| Formula | Symmetry | System | Method | Remark | Result | experimental value |
|---|---|---|---|---|---|---|
| Ti3Mg2O8 | P63mc | - | DFT-PBE | - | crystallographic density Dx 3.657 g cm⁻³; avg. NN distance rNN 1.963 Å; lattice constant a 5.957 Å; c-axis lattice parameter 9.463 Å; mean distance between the titanium site and the 6 closest atoms 1.984 Å | - |
| B2 ZrRu | Pm-3m | -1.2% biaxial strain in the (001) plane | DFT-PBE | without LO-TO splitting | highest-frequency Γ mode without LO–TO splitting 191 cm-1 | - |
| hexagonal-diamond Ge | P63/mmc | +3.6% biaxial strain in the (10-10) plane | Tersoff (force field) | - | elastic strain energy 29.57 meV/atom; half-trace of the in-plane stress tensor (compression negative) 5.476 GPa | - |
| GaInSb2 | Cm | Cm-ordered, unlike-pair fraction 54% | DFT (LDA) | - | atomic volume 31.1 A^3/atom | - |
| SnGe | Pmna | +1% equibiaxial strain in (001), other strain components zero | rSCAN | - | density of states within about 0.2 eV of the Fermi energy 0.070 states/eV per atom; elastic strain energy 2.155 meV/atom; half-trace of the in-plane stress tensor (compression negative) 1.160 GPa | - |
| silicon carbide | P63mc | +1.6% equibiaxial strain in (0001), other strain components zero | Tersoff (force field) | - | elastic strain energy 9.609 meV/atom; half-trace of the in-plane stress tensor (compression negative) 9.206 GPa | - |
| CdMgLi2 | Fm-3m | - | DFT-PBE | - | lowest optical phonon frequency at Γ (imaginary shown as negative) 129.9 cm-1 | - |
| delta-WN | P-6m2 | - | PET-OMat-S (machine-learned potential) | - | bulk modulus B0 374 GPa | bulk modulus = 342 GPa (powder, hydrostatic volume compression) |
| CsCl-type CsAu | Pm-3m | +2% uniaxial strain along [110], other dimensions held | B3LYP | - | calculated smallest valence-to-conduction band gap at the same k-point 2.669 eV | - |
| Cd2SSe | P3m1 | - | DFT-PBEsol | - | atomic volume 26.5 A^3/atom | - |
| InSbTe3 | - | two-dimensional structure, keeping the BiSbTe3 lattice | DFT-PBEsol | - | avg. NN distance rNN 2.960 Å; height difference Δz between the highest and lowest atoms 7.048 Å; mean distance between the indium site and the 6 closest atoms 3.023 Å | - |
| FeNiCo2 | I4/mmm | - | DFT-PBEsol | - | formation energy 0.01 eV atom⁻¹ | - |
| Nb2VRe | P2/m | +2% uniaxial strain along [010], other dimensions held | PET-OMat-S (machine-learned potential) | without LO-TO splitting | highest-frequency Γ mode without LO–TO splitting 273 cm-1 | - |
| NiCo2PtSi4 | Pm | - | MACE-MPA-0 (machine-learned potential) | - | bulk modulus B0 182 GPa | - |
| Sc3Y2N5 | C2/m | +1.5% equibiaxial strain in (001), other strain components zero | DFT (LDA) | - | calculated band-gap energy 0.00 eV | - |
| Al2Ga5SbAs6 | R3m | - | GFN1-xTB (tight binding) | - | bulk modulus B0 59 GPa | - |